Calculations on a Cu-for-Fe substitution (Cu_{Fe}) in beta-FeLiPO₄ (1 out of 4) with DFT (r2SCAN) yield a net μ_spin per cell of 13 μB and a max. atomic spin moment m_s of 3.673 μB.

With DFT (PBEsol), we obtain for Ge substituting for N (5-fold site) in K2BC3N3 (Fdd2) (1 in 12) a net μ_spin per cell of 1 μB and a max. atomic spin moment m_s of 0.077 μB.

With DFT (r2SCAN), we obtain for the (10-10) face of CrLiCs₂Br₆ (P-3m1, trigonal) (12.9-Å-thick slab) a CBM depth below vacuum of 3.6 eV.

Calculations on YCo2Si2 (I4/mmm) with SCAN yield a near-Fermi-level density of states (DOS, window half-width ≈ 0.4 eV) of 0.500 states/eV per atom.

Calculations on RhIrSr₂O₈ (C2, monoclinic) with EV93 yield a near-Fermi-level density of states (DOS, window half-width ≈ 0.4 eV) of 0.790 states/eV per atom.

Calculations on InPd₆Mn (P4/mmm, tetragonal) with hybrid DFT (HSE06) yield a near-Fermi-level density of states (DOS, window half-width ≈ 0.4 eV) of 0.515 states/eV per atom, a spin polarisation of the electronic states near the Fermi level of -29.75 % and a max. atomic spin moment m_s of 4.468 μB.

With DFT (r2SCAN), we obtain for a 2D sheet of 4Hb-TaS₂ (N = 3 layers) an electron work function of 5.2 eV. When TaS2 (P-3m1) is measured, the work function is 5.2 eV.

With r2SCAN+rVV10, we obtain for FeLiCs₂Cl₆ (Fm-3m, cubic) (remark: not the ground state; doubtful: it includes the strain energy of another functional's geometry) an E_f of -1.9 eV atom⁻¹.

With DFT (r2SCAN), we obtain for the (0001) face of In₂Au₄Sb (R-3m, rhombohedral) (13.2-Å-thick slab) a near-Fermi-level density of states (DOS, window half-width ≈ 0.2 eV) of 0.349 states/eV per atom.

With DFT (PBEsol), we obtain for a Sb-for-Te substitution (Sb_{Te}) (site 3 of 4) in Hg₃Cd₃S₂Te₄ (Pm, monoclinic) (1 out of 8) an energy of substitution of 1.2 eV.

Calculations on the (10-10) face of AlIn₂As₃ (P-3m1, trigonal) (10.2-Å-thick slab) with DFT (r2SCAN) (remark: doubtful: it includes the strain energy of another functional's geometry) yield a surface energy σ of 0.6 J m⁻².

Calculations on the (110) face of SnVS₄ (Imma, orthorhombic) (4.9-Å-thick slab) with DFT (r2SCAN) yield a surface energy σ of 0.3 J m⁻².

With hybrid DFT (HSE06), we obtain for a C-for-O substitution (C_{O}) (site 2 of 4) in Ga₄CaO₇ (C2/c, monoclinic) (7.14% C-doped) (remark: doubtful: two programs disagree under PBEsol) a max. atomic spin moment m_s of 1.090 μB.

With r2SCAN+rVV10+SOC, we obtain for the (110) face of RhRuZrHf (F-43m, cubic) (6.9-Å-thick slab) (remark: doubtful: it includes the strain energy of another functional's geometry) a surface energy σ of 2.2 J m⁻².

Calculations on a (110)-oriented slab of AlCr (approximately 11 Å thick, with In on the outermost Al sites) with DFT (LDA) (remark: doubtful) yield a net magnetization of 0.2 Bohr magnetons per atom.

Calculations on the (100) surface of TbOCl (P4/nmm) (3.9 Å film) with hybrid DFT (HSE06) yield an ionization potential (IP) of 7.4 eV.

Calculations on a Cu-for-Cr substitution (Cu_{Cr}) in InPt₆Cr (P4/mmm, tetragonal) (1 out of 4) with HSEsol (remark: doubtful) yield a net μ_spin per cell of 11.78 μB.

Calculations on the (101) face of Mo₂VB₂ (P4/mbm, tetragonal) (8.2-Å-thick slab) with r2SCAN+SOC yield an electron work function of 3.9 eV.

Calculations on neutral antisite Ni on the Pt sublattice (Ni_{Pt}) in Ni₄PtFe₃ (I4/mmm, tetragonal) (32 atoms per supercell, pure elements as reference) with TM (remark: doubtful: it includes the strain energy of another functional's geometry) yield a formation energy E_f of 0.5 eV.

Calculations on Cr substituting for Si in SiN2 (Pa-3) (1 in 16) with hybrid DFT (HSE06) yield an a of 4.438 Å, an avg. dopant–NN distance (6 neighbors) of 1.950 Å and a change in cell volume per atom of 1.153 %.

With DFT (PBEsol), we obtain for As substituting for Sb in TiCu2Sb (P4/mmm) (1 in 8) a near-Fermi-level density of states (DOS, window half-width ≈ 0.4 eV) of 0.472 states/eV per atom.

Calculations on neutral C at an interstitial site (Cᵢ) in ZnNi₂V (P4/mmm, tetragonal) (32 atoms per supercell, pure elements as reference) with DFT (LDA) (remark: doubtful: it includes the strain energy of another functional's geometry) yield a formation energy E_f of -0.3 eV.

Calculations on neutral antisite Se on the Sb sublattice (Se_{Sb}) in Sn₂Sb₂Se₅ (P-3m1, trigonal) (36 atoms per supercell, pure elements as reference) with MACE-MPA-0 (machine-learned potential) (remark: doubtful: it includes the strain energy of another functional's geometry) yield a formation energy E_f of 1.2 eV.

Calculations on FeCo2Ni2 (P-1) with PBEsol+DMFT yield a maximum long-time d-shell magnetic moment in the paramagnetic phase of 1.829 μB and a maximum short-time (τ = 0) d-shell moment of 2.391 μB.

With hybrid DFT (HSE06), we obtain for the (001) face of ZnNaKSe₂ (C2/c, monoclinic) (10.8-Å-thick slab) a computed direct gap E_g,dir of 2.845 eV.

With DFT (r2SCAN), we obtain for the (010) face of Mg₃Se₂Te (Cc, monoclinic) (13.0-Å-thick slab) a surface energy σ of 0.4 J m⁻².

Calculations on the (100) face of NiPt₂Fe (I-4m2, tetragonal) (5.6-Å-thick slab) with HISS yield a near-Fermi-level density of states (DOS, window half-width ≈ 0.2 eV) of 0.307 states/eV per atom and a max. atomic spin moment m_s of 3.597 μB.

Calculations on the (111) surface of Co3Ni (Pm-3m) (6.0 Å film) with rev-vdW-DF2 (remark: doubtful) yield a near-Fermi-level density of states (DOS, window half-width ≈ 0.2 eV) of 1.331 states/eV per atom and a spin polarisation of the electronic states near the Fermi level of -63.84 %.

With HSEsol, we obtain for the (010) face of ordered PbS₀.₂Se₀.₄Te₀.₄ (C2/m, monoclinic) (6.6-Å-thick slab) an ionization potential (IP) of 4.6 eV.

Calculations on MnScGe (P4/nmm, tetragonal) with hybrid DFT (HSE06) yield a net magnetization of 1.2 Bohr magnetons per atom.

With DFT (r2SCAN), we obtain for neutral antisite Fe on the Mn sublattice (Fe_{Mn}) in FeMnSi₂ (P4/mmm, tetragonal) (32 atoms per supercell, pure elements as reference) a formation energy E_f of -0.3 eV.

Calculations on a Cd-for-Zn substitution (Cd_{Zn}) (next to 2 Ni and 7 Zn) in Zn₆Ni (Cmcm, orthorhombic) (1 out of 24) with DFT (r2SCAN) yield an energy of substitution of 0.2 eV.